Calculated properties

At the rev-vdW-DF2 level, Ti<sub>2</sub>TaGe (space group Fm-3m, No. 225) (constrained to the Ti<sub>2</sub>TaSn lattice) shows an electronic density of states near the Fermi level (within about 0.2 eV) of 0.814 states/eV per atom and an avg. Fermi velocity v<sub>F</sub> of 3.088 10⁵ m/s.
According to revTPSS, MgNaN (space group Ama2, No. 40) has an electronic density of states near the Fermi level (within about 0.2 eV) of 0.243 states/eV per atom.
At the LDA level, SnGe (space group P-6m2, No. 187) (uniaxial strain ∥ [0001]: -1.5%) shows an electronic density of states near the Fermi level (within about 0.2 eV) of 0.036 states/eV per atom, a strain energy of 2.465 meV/atom and a uniaxial stress (tension positive) of -1.920 GPa.
According to PBEsol, Ga3Al2N3P2 (space group R3m) has an electronic density of states near the Fermi level (within about 0.2 eV) of 0.079 states/eV per atom.
According to LDA, CaMn<sub>2</sub>P<sub>2</sub> (space group P-3m1, No. 164) (uniaxial strain ∥ [0001]: -1.5%) has an electronic density of states near the Fermi level (within about 0.2 eV) of 0.744 states/eV per atom, a spin polarization P close to the Fermi level of 8.86 % and a maximum spin magnetic moment on a single atom of 1.933 μB. Experiment gives unstrained CaMn2P2 (P-3m1) an ordered moment of 4.2 μB (single crystal, for Mn, 6 K, single-crystal neutron diffraction).
According to LDA, CaPdAlGe (space group R3m, No. 160) has an electronic density of states near the Fermi level (within about 0.2 eV) of 0.525 states/eV per atom and an avg. Fermi velocity v<sub>F</sub> of 5.018 10⁵ m/s.
At the rev-vdW-DF2 level, Sc<sub>2</sub>BiS<sub>4</sub> (space group C2/m, No. 12) shows an electronic density of states near the Fermi level (within about 0.2 eV) of 0.277 states/eV per atom.
According to HISS+SOC, Ta<sub>2</sub>GaC MAX phase (biaxially strained by -2.4% in the (0001) plane) has an electronic density of states near the Fermi level (within about 0.2 eV) of 0.297 states/eV per atom, a strain energy of 19.84 meV/atom and a mean in-plane stress (negative in compression) of -9.922 GPa.